First-principles data

## LiGeSbSe3 (P3m1), (11-20) surface
HSE06, as a correction to r²SCAN+rVV10 results
E$_{vac}$ − E$_{VBM}$ (HSE06): 4.88 eV
electron affinity χ calculated with HSE06: 3.92 eV

## YZr2Ga (P4/mmm)
r²SCAN+rVV10 results
V/N: 21.9 Å3/atom

## δ-bismuth triborate
DFT-r2SCAN results
depth of the in-gap state of the self-trapped hole: 2.11 eV
self-trapping energy E$_{ST}$ of a hole: 0.57 eV
depth of the self-trapped hole level on O: 2.11 eV

## orthorhombic HfMoGe (Pnma)
DFT-PBEsol results
formation energy from the elements: -0.60 eV per atom

## monoclinic lutetium hafnate (C2/m), $\mathrm{V_{O}}^{0}$
DFT-r2SCAN results
change in total supercell magnetisation on introducing a vacancy: 0.00 μB

## LaGeBi (Cmcm), (041) surface
DFT-r2SCAN results
surface energy per unit area: 0.70 J m⁻²

## cubic Ta$_2$NbRu (Fm$\bar{3}$m)
DFT-r2SCAN results
rigidity modulus: 94 GPa
elastic modulus (E): 249 GPa

## tetragonal CsRhP (P4/nmm)
vdW-DF3-opt2 results
V/N: 30.4 Å3/atom

## HfZrO (P3m1), (01-12) surface
DFT-r2SCAN results
surface energy per unit area: 1.69 J m⁻²

## Ba3CdNb2O9 (P-3m1)
DFT-r2SCAN results
bulk modulus B$_0$: 141 GPa

## Tl2Cu2SnS4 (Fmm2)
DFT-HSE06 results
calculated minimum direct band gap: 1.11 eV
calculated band gap with SOC: 0.85 eV
measured: Tl2Cu2SnS4 (Ibam): band gap = 1.4 eV (powder)

## monoclinic Na$_3$InBi$_2$(010) (P2$_1$/c)
r²SCAN+rVV10 results
work function Φ: 3.36 eV